Simulation summary

## zabuyelite (Li2CO3) (C2/c), +2.4% biaxial strain in the (001) plane
rev-vdW-DF2 results
volume per atom: 10.0 A^3/atom
experiment: unstrained Li2CO3 (C2/c): volume 9.74 Å³/atom (diffraction)

## cubic LaAlO3 (Pm-3m), -4.5% uniaxial strain along [111]
GW (G₀W₀@PBE) results
calculated Eg (direct): 4.464 eV
experiment: unstrained LaAlO3 (R-3c): band gap 5.6 eV (single crystal, optical measurement)

## MgO (Fm-3m), -0.75% uniaxial strain along [110]
PBE results
ρ_calc: 3.512 g/cc
nearest-neighbor distance averaged over all atoms: 2.116 Å
minimum first-shell coordination distance d_min of O: 2.116 Å
longest O–X distance (X = first-shell neighbor): 2.129 Å
average strain perpendicular to the loading direction: 0.134 %
experiment: unstrained MgO (periclase, Fm-3m): density 3.58 g/cm³ (298 K)

## rhombohedral ScInN2 (R-3m), [0001] axis strained by -4.5%, remaining dimensions unchanged
r2SCAN results
calculated energy gap: 2.38 eV

## cubic LuIn3 (Pm-3m)
WC results
calculated energy gap: 0.00 eV
experiment: band gap 0 eV (a metal, no gap)

## L12 ScAl3 (Pm-3m)
PBEsol results
remark: doubtful
average band velocity magnitude at EF: 7.421 10⁵ m/s

## orthorhombic Cs2Pt3S2Se2 (Fmm2), +2% (001) biaxial strain
PBEsol results
remark: doubtful
conduction-band effective mass: 1.03 m_0

## wurtzite CdS, -2.4% (11-20) biaxial strain
Stillinger-Weber (force field) results
volume per atom: 24.0 A^3/atom
experiment: unstrained CdS (P63mc): volume 25.12 Å³/atom (diffraction)

## monoclinic PtNi3GeSi3 (Pm), +1.6% (001) biaxial strain
PBE results
unit-cell edge length a: 5.424 Å
b-axis lattice constant: 3.510 Å
lattice parameter c: 5.734 Å
ρ_calc: 8.031 g/cc
nearest-neighbor distance averaged over all atoms: 2.350 Å
minimum first-shell coordination distance d_min of Si: 2.340 Å

## tetragonal Pb2ZrNbO6 (P4/mmm)
r2SCAN results
volume per atom: 13.9 A^3/atom

## AgInAsCl (I212121), -1.5% biaxial strain in the (001) plane, other dimensions held
SevenNet-0+D3(BJ) (machine-learned potential) results
remark: doubtful: it relaxed to a cell whose proportions differ from the given one's by over 8%
strain energy Es: 3.929 meV per atom
direction-averaged in-plane stress σip (positive for tension): -1.585 GPa

## orthorhombic Ca2TiSnO6 (Pmm2)
WC results
remark: doubtful
harmonic mean of the directional hole effective masses: 1.596 m_0